Computed values

In experiments on LiTaO3 (R3c), the shear modulus is 92.02 GPa (trigonal, 298 K, Hill average of measured adiabatic single-crystal elastic constants), the Young's modulus is 200 GPa (approximate value), the C11 is 233 GPa (296 K, ultrasonic velocities), the C12 is 47 GPa (single crystal, 298 K), the C13 is 80 GPa (trigonal, single crystal, 293 K, ultrasonic) and the C33 is 282.7 GPa (trigonal, single crystal, 293 K, ultrasonic).
Task: estimate the PBEsol result for ferroelectric lithium tantalate [R3c].
Answer: Voigt–Reuss–Hill shear modulus 91.41 GPa, Hill-averaged Young's modulus 222.3 GPa, C11 234.8 GPa, C12 50.45 GPa, C13 85.26 GPa and C33 275.0 GPa

Q: What does HSE06@PBE give for the (110) surface of vacancy-ordered double perovskite Cs2SnCl6 [Fm-3m] (11.0 Å film)?
A: The ionisation energy is 8.12 eV.

Q: What does PBE give for In (indium) [I4̄3m] (remark: doubtful)?
A: The average DOS within approximately ±0.4 eV of the Fermi level is 0.462 states/eV per atom.

Task: estimate the SevenNet-0 (machine-learned potential) result for the (010) face of Al₆NiCoRu₄ [Cmmm] (t_film = 6.2 Å).
Answer: specific surface energy 2.15 J/m2